Computed values

LiBSiO₄ (I4̄) by DFT (LDA) (remark: doubtful: it includes the strain energy of another functional's geometry) → formation energy -2.9 eV/atom
B2 CoTi by PET-OMat-S (machine-learned potential) → shear modulus (Hill average) 62.05 GPa, Young's modulus (Hill average) 163.1 GPa, elastic constant C11 221.3 GPa, elastic constant C12 108.4 GPa, elastic constant C44 66.10 GPa; vs experimental value: shear modulus 54 GPa, Young's modulus 143 GPa, C11 203 GPa (rectangular parallelepiped resonance), C12 129 GPa (rectangular parallelepiped resonance), C44 68 GPa (rectangular parallelepiped resonance)
Na₂TeO (P31m) by MACE-MPA-0 (machine-learned potential) → shear modulus (Hill average) 9.31 GPa, Young's modulus (Hill average) 24.64 GPa, elastic constant C11 40.44 GPa, elastic constant C12 14.99 GPa, elastic constant C13 9.30 GPa, elastic constant C33 62.23 GPa
FeTe (Fm-3m) by DFT-PBE (remark: not the ground state) → density of states within about 0.2 eV of the Fermi level 2.165 states/eV per atom, mean Fermi velocity 2.227 10⁵ m/s, spin polarisation near the Fermi level -76.06 %, largest spin moment on one atom 2.478 μB; vs experimental value: FeTe (P4/nmm): ordered moment 2 μB (for Fe)
W3MoS3Se5 (P3m1), -3% uniaxial strain along [11-20] by DFT-PBE → calculated smallest direct gap 1.385 eV
ordered Ba₀.₅Ca₀.₅Si₂ (P2/m) by revTPSS → density of states within about 0.2 eV of the Fermi level 0.195 states/eV per atom
Pb2ZrTiO6 (P4/mmm), at 7.5 GPa by LAK → hole mass (harmonic mean over directions) 0.493 m_e
8H-ZnS (P63mc) by DFT-r2SCAN → hole mass (harmonic mean over directions) 0.440 m_e; vs experimental value: ZnS (phase not stated): hole mass 0.57 m_e (weighted average)
pre-perovskite PbTiO₃ by DFT-PBEsol → calculated band gap 2.2 eV
TaW2Re (F-43m) by DFT-PBE → mean Fermi velocity 4.940 10⁵ m/s
Ag-Al compound AgAl (R3̄m), -3% [11̄00] uniaxial strain by TPSS → density of states within about 0.2 eV of the Fermi level 0.322 states/eV per atom
AlGa₅Se₆ (aluminum gallium selenide), free-standing 2D crystal, in-plane strain: +0.75%, biaxial by DFT-PBE → lowest optical phonon at the zone centre (negative if imaginary) 53.77 cm⁻¹